DFT results

| Compound | Symmetry | Theory | Formation energy from the elements [eV per atom] | measured |
|---|---|---|---|---|
| MgTe | F4̄3m | r²SCAN+rVV10 | -1.0 | MgTe (P63mc): formation enthalpy -208 kJ/mol (powder, tabulated experimental enthalpy) |
| CaLa2CoO6 | P21/c | r²SCAN+rVV10 | -2.9 | - |